{"compound": "Si6CGe5", "space_group": "P3m1", "system": "biaxially strained by +1.5% in the (0001) plane", "method": "DFT (PBE)", "density of states within about 0.4 eV of the Fermi level [states/eV per atom]": 0.080}
{"compound": "Li2PtCd", "space_group": "F-43m", "system": "on the lattice of Li2PtGa", "method": "DFT (PBEsol)", "calculated band gap [eV]": 0.00}
{"compound": "orthorhombic CsPbBr3", "space_group": "Pnma", "method": "HSE06@PBE", "calculated band gap [eV]": 3.67}
{"compound": "PbCdSSe", "space_group": "Pmm2", "method": "PET-OMat-S (machine-learned potential)", "volume [Å³/atom]": 27.7}
{"compound": "ordered Ga0.25Al0.75N", "space_group": "P3m1", "system": "-1.6% uniaxial deformation along [0001]", "method": "DFT (PBEsol)", "static dielectric constant": 9.0}
{"compound": "Co2NiSi6", "space_group": "P-3m1", "system": "biaxially strained by -2.4% in the (0001) plane", "method": "GFN1-xTB (tight binding)", "remark": "without LO-TO splitting", "highest zone-center phonon frequency [cm-1]": 389}
{"compound": "CrFeBi2", "space_group": "P-3m1", "method": "DFT (LDA)", "remark": "doubtful: the run may have ended in a false, metastable or unconverged electronic or spin state", "density of states within about 0.2 eV of the Fermi level [states/eV per atom]": 2.252, "mean Fermi velocity [10⁵ m/s]": 1.369, "largest spin moment on one atom [μB]": 0.000}
{"compound": "VW", "space_group": "Pm-3m", "method": "DFT (r2SCAN)", "remark": "doubtful: it includes the strain energy of another functional's geometry", "energy relative to the Cmmm order [meV/atom]": -2.210}
{"compound": "HfZrTi2Nb2N6", "space_group": "P3m1", "system": "biaxially strained by -1.2% in the (0001) plane", "method": "DFT (PBEsol)", "volume [Å³/atom]": 10.3}
{"compound": "PbZnS2", "space_group": "P3m1", "method": "PET-OMat-S (machine-learned potential)", "elastic constant C11 [GPa]": 65.97, "elastic constant C12 [GPa]": 26.67, "elastic constant C13 [GPa]": 19.00, "elastic constant C33 [GPa]": 46.72, "elastic constant C44 [GPa]": -12.61}
{"compound": "HgGaAlO4", "space_group": "R3m", "system": "shear strain of +3% between the [11-20] and [0001] directions", "method": "PET-MAD-S 1.6 (machine-learned potential)", "energy relative to the unstrained cell [meV/atom]": 1.507, "shear stress [GPa]": 1.465}
{"compound": "HgZnS2", "space_group": "P3m1", "method": "DFT (PBEsol)", "hole mass (harmonic mean over directions) [m_e]": 0.172}
{"compound": "TiZn2", "space_group": "Fd-3m", "system": "relaxed from the R32 structure", "method": "DFT (LDA)", "remark": "doubtful: it includes the strain energy of another functional's geometry", "formation energy [eV/atom]": -0.22}
{"compound": "ordered Hf0.25Ti0.75O2", "space_group": "C222", "system": "+1.2% uniaxial deformation along [010]", "method": "DFT (LDA)", "longest distance from Ti to its first shell of neighbours [Å]": 2.046, "mean transverse strain [%]": -0.351}
{"compound": "AlI3O9", "space_group": "P63", "method": "DFT (PBE)", "density [g/cm³]": 4.747, "mean distance to the nearest neighbour [Å]": 1.842, "lattice constant a [Å]": 9.071, "lattice constant c [Å]": 5.416, "mean distance from the Al site to its 6 nearest neighbours [Å]": 1.929}
{"compound": "wurtzite InSb", "system": "biaxially strained by -2% in the (0001) plane", "method": "TPSS", "volume [Å³/atom]": 34.9, "measured": "unstrained InSb (F-43m): volume 33.85 Å³/atom (diffraction)"}
{"compound": "Ba2CaWS6", "space_group": "I4/m", "system": "-3% biaxial strain in the (001) plane, other dimensions held", "method": "DFT (PBEsol)", "remark": "doubtful", "energy relative to the unstrained cell [meV/atom]": 19.61}
{"compound": "Pb3CdTe4", "space_group": "Imma", "system": "biaxially strained by -1.6% in the (100) plane", "method": "B3LYP", "calculated band gap [eV]": 0.84}
{"compound": "BaPbSn2O6", "space_group": "I-42m", "method": "MACE-MPA-0 (machine-learned potential)", "formation energy [eV/atom]": -1.94}
{"compound": "ordered AlAs0.5P0.5", "space_group": "P-4m2", "system": "-1% uniaxial deformation along [110]", "method": "GFN1-xTB (tight binding)", "volume [Å³/atom]": 21.4}
{"compound": "NbMnB4", "space_group": "Pmmm", "method": "DFT (r2SCAN)", "net magnetic moment [μB/atom]": 0.00}
{"compound": "MnSe", "space_group": "I-4m2", "method": "DFT (r2SCAN)", "net magnetic moment [μB/atom]": 0.00}
{"compound": "W3Mn", "space_group": "R-3m", "system": "at the lattice parameters of W3Re", "method": "DFT (r2SCAN)", "net magnetic moment [μB/atom]": 0.63}
{"compound": "ordered Sc0.75In0.25N", "space_group": "C2/m", "system": "biaxially strained by +0.75% in the (001) plane", "method": "DFT (PBE)", "lowest optical phonon at the zone centre (negative if imaginary) [cm⁻¹]": 122.0, "mean electronic relative permittivity": 9.704, "long-wavelength refractive index (mean over directions)": 3.115}
{"compound": "Ge-I", "method": "GFN1-xTB (tight binding)", "volume [Å³/atom]": 24.4, "measured": "volume 22.64 Å³/atom (298 K, diffraction)"}
{"compound": "ZnSnCTe", "space_group": "I212121", "system": "biaxially strained by +2% in the (001) plane", "method": "DFT (PBE)", "energy relative to the unstrained cell [meV/atom]": 6.338, "mean in-plane stress, positive in tension [GPa]": 2.245}
{"compound": "WMo3S4Se4", "space_group": "P3m1", "system": "shear strain of +5.4% between the [11-20] and [1-100] directions", "method": "PBE+D3(BJ)", "remark": "doubtful: the gap is so narrow that the bands may be inverted", "mean electron effective mass [m_e]": 0.64}
{"compound": "Zn2GeSiN4", "space_group": "Pc", "method": "DFT (LDA)", "calculated smallest direct gap [eV]": 2.717}
{"compound": "cubic Li3Bi", "method": "DFT (LDA)", "shear modulus (Hill average) [GPa]": 25.14, "Young's modulus (Hill average) [GPa]": 60.16, "elastic constant C11 [GPa]": 45.74, "elastic constant C12 [GPa]": 26.69, "elastic constant C44 [GPa]": 47.01}
{"compound": "PtNiSi2", "space_group": "Pmn21", "system": "+0.75% uniaxial deformation along [010]", "method": "DFT (PBEsol)", "density of states within about 0.2 eV of the Fermi level [states/eV per atom]": 0.273, "energy relative to the unstrained cell [meV/atom]": 0.498, "uniaxial stress, positive in tension [GPa]": 1.525}
{"compound": "β′-AgCd", "method": "DFT (PBE)", "lattice constant a [Å]": 3.390, "density [g/cm³]": 9.391, "mean distance to the nearest neighbour [Å]": 2.936, "measured": "a = 3.34 Å (CsCl type (B2))"}
{"compound": "BaLi2S2", "space_group": "P-3m1", "method": "DFT (LDA)", "bulk modulus [GPa]": 44}